Calculations on CuIn3As2Se2 (P-4m2) with r2SCAN yield a bulk modulus K of 59 GPa.
With HSE06, we obtain for chalcopyrite AgGaTe2 a theoretical minimum direct band gap of 1.23 eV and a theoretical band gap with SOC of 1.01 eV. As measured, it has a band gap of 1.32 eV (chalcopyrite, direct).
With PBEsol, we obtain for Sc8As4S3 (C2/m) a mean atomic volume of 19.4 Å3/atom.
With r2SCAN, we obtain for the Os2Zn2B(0 1 0) surface (Cmcm) a work function φ of 3.85 eV.
Calculations on the Li interstitial (Li_i) in ordered ZnTe0.8Se0.2 (P3m1) with r2SCAN (remark: may include the filling of a band) yield a single-atom lithium binding energy in the host of -0.19 eV and an insertion voltage for a single Li atom of -0.19 V.
With r2SCAN, we obtain for Tm3Ni6Si2 (Im-3m) a mean atomic volume of 14.6 Å3/atom.
Calculations on arsenopyrite-type RuSbTe (P21/c) with r2SCAN yield a mean atomic volume of 22.3 Å3/atom.
With r2SCAN, we obtain for Cs6PdSn2 (R-3m) (nonmagnetic calculation) a mean atomic volume of 49.2 Å3/atom.
With r2SCAN+rVV10, we obtain for Gd2Os (P-3m1) a maximum local magnetic moment of 7.11 Bohr magnetons, a magnetic polarization J of 0.00 T, a spin polarization ratio at the Fermi energy (absolute value) of 0.00 % and a FM stabilisation energy against the most favourable competing order of -32 meV per magnetic atom.
With r2SCAN, we obtain for Tb2Co2Ni15 (R-3m) a bulk modulus K of 174 GPa.
With vdW-DF-cx, we obtain for SbTe2 (P-3m1) a density ρ of 6.72 g/cm^3, an energy relative to competing phases of 53 meV per atom and a density of states at the Fermi level of 0.65 per eV per atom.
With the study of adsorption in HSE06+D4 (starting from r2SCAN+rVV10's structures), we obtain for the (102) surface of AgCd2AlTe4 (I-42m) (slab: large) a ΔE_ads(CO) at the HSE06-D4 level of -0.65 eV.
With PBEsol, we obtain for NaBa7(O2)8 (I4mm) (remark: the magnetic order is undecided) a net magnetic moment μ of 0.04 μ_B/atom.
Calculations on Ca24AuHf3O32 (P4/mmm) with r2SCAN (remark: the magnetic order is undecided) yield a maximum local magnetic moment of 0.30 Bohr magnetons, a magnetic polarization J of 0.01 T and a FM stabilisation energy against the most favourable competing order of 0.0 meV per magnetic atom.
Calculations on Ca2ZnGe (P21/m) with r2SCAN yield a theoretical VBM–CBM gap of 0.00 eV.
With DD-RSH-CAM, as a correction to r2SCAN+rVV10, we obtain for the (110) surface of Ga2TeSe2 (I41md) a DD-RSH-CAM ionization potential of 5.94 eV and an electron affinity χ calculated with DD-RSH-CAM of 3.15 eV.
With r2SCAN, we obtain for NiIn18Mo2O36 (P1) (remark: the magnetic order is undecided) a net magnetic moment μ of 0.04 μ_B/atom.
With PET-MAD, on structures that it relaxed and DFT didn't, we obtain for the MnFeSi2(0 1 0) surface (P21) (remark: on the MnSi side of (010), nearest to Mn) a NH3 dissociation barrier from the adsorbed state, with energies and relaxed structures from a machine-learned interatomic potential of 1.34 eV and a transition-state energy for NH3 dissociation (MLIP energies and geometries) of -0.07 eV.
Calculations on Mg16Pt48B8O (Imm2) (nonmagnetic calculation) with r2SCAN yield a mean atomic volume of 14.7 Å3/atom.
Calculations on Al4V2O9 (P-3c1) (element: V) with PBEsol+U+V yield an average linear-response Hubbard U of 5.77 eV, a metal–ligand Hubbard ⟨V⟩ (LR) of 0.95 eV and a fraction of d character at the top of the valence band in PBEsol+U+V of 48 %.
With the study of adsorption in HSE06+D4 (starting from r2SCAN's structures), we obtain for the Li4SrCu2(0 1 0) surface (Cmmm) a HSE06-D4 E_ad of H of -0.79 eV, a ΔE_ads(CO) at the HSE06-D4 level of -1.29 eV and a HSE06-D4 adsorption energy of H relative to that of CO of 0.50 eV.
Calculations on the neutral O vacancy (VO) in CuCo4GaO8 (F-43m) with r2SCAN yield a vacancy-induced change in total magnetic moment of 0.00 Bohr magnetons.
Calculations on Cu2PSe3 (C2/m) with r2SCAN yield a modulus of rigidity (G) of 27 GPa and an elastic modulus of 69 GPa.
With HSE06, we obtain for Tb(CN2)F (Cmcm) a density ρ of 6.06 g/cm^3 and an energy relative to competing phases of 30 meV per atom.
Calculations on CoSbSe (P2/m) with r2SCAN yield a modulus of rigidity (G) of 59 GPa and an elastic modulus of 147 GPa.
Calculations on Pb3(BO3)2 (C2/m) with G0W0@r2SCAN yield a theoretical G₀W₀ quasiparticle band gap of 4.36 eV.
With r2SCAN, we obtain for Cu2GeS3 (Imm2) a bulk modulus K of 82 GPa.
With r2SCAN, we obtain for TiTa5C4 (C2/m) a modulus of rigidity (G) of 136 GPa and an elastic modulus of 348 GPa.
With r2SCAN, we obtain for TlSc4Se3 (Cmmm) an E_form of -1.42 eV atom⁻¹.
Calculations on La2N2S (C2/c) with r2SCAN+rVV10 yield a net magnetic moment μ of 0.00 μ_B/atom.
Calculations on MgZn2-type ScOs2 with r2SCAN yield an E_form of -0.42 eV atom⁻¹.
With HSE06, we obtain for Sr2ZnGe2O7 (P-421m) a theoretical VBM–CBM gap of 5.05 eV. Experiment gives it a band gap of 4.31 eV (powder, 295 K, diffuse reflectance).